DFT results

rock salt SnAs, P = 1 GPa
functional: PBEsol+SOC
density of states within about 0.2 eV of the Fermi level: 0.312 states/eV per atom
mean Fermi velocity: 15.07 10⁵ m/s

ordered Sr0.75Ca0.25S in Pm-3m, No. 221
functional: r2SCAN
volume: 26.6 Å³/atom

titanium molybdenum selenide TiMo2Se6 in P3m1, No. 156, ε_biax = -1.5% in the (0001) plane
functional: HISS
remark: doubtful
calculated smallest direct gap: 1.428 eV

CsCl2 in I4/mmm, -0.5% uniaxial strain along [100]
functional: PBEsol
energy relative to the unstrained cell: 0.035 meV/atom
uniaxial stress, positive in tension: -0.060 GPa

LaInCN2O2 in P3m1, No. 156
functional: r2SCAN
lowest optical phonon at the zone centre (negative if imaginary): 85.64 cm⁻¹
mean electronic relative permittivity: 4.405
long-wavelength refractive index (mean over directions): 2.099
birefringence (extraordinary less ordinary index): 0.318

Sb3AsO4F4 in P1
functional: HSE06+D3(BJ)
remark: doubtful: it relaxed to a cell whose proportions differ from the given one's by over 8%
calculated band gap: 4.61 eV

ZrCu2Ga in P63/mmc
functional: PBEsol
lowest optical phonon at the zone centre (negative if imaginary): 106.9 cm⁻¹
resistivity from phonons at 300 K (in the basal plane): 31.39 μΩ cm
resistivity from phonons at 300 K (along c): 39.87 μΩ cm
electron-phonon coupling constant λ: 0.378
electrons' mean free path at 300 K: 5.263 nm

SbRh3 in Pm-3m, +2.4% biaxial strain in the (001) plane
functional: HISS
volume: 15.1 Å³/atom

iron cobalt germanide Fe2CoGe in P4/mmm, No. 123
functional: LDA (VWN)
magnetic moment: 1.31 μB/atom
lab value: Fe2CoGe (F-43m): saturation moment per atom 1.35 μB (polycrystal, 5 K, SQUID magnetometry at 5 T)

KTlGe2Br6 in R3, No. 146
functional: PBEsol
bulk modulus: 9 GPa

CaYPt2 intermetallic in C2, No. 5
functional: BEEF-vdW
density of states within about 0.4 eV of the Fermi level: 0.473 states/eV per atom

magnesium mercury zinc oxide MgHg2Zn4O7 in R3m, No. 160
functional: rev-vdW-DF2
remark: doubtful: it includes the strain energy of another functional's geometry
formation energy: -1.35 eV/atom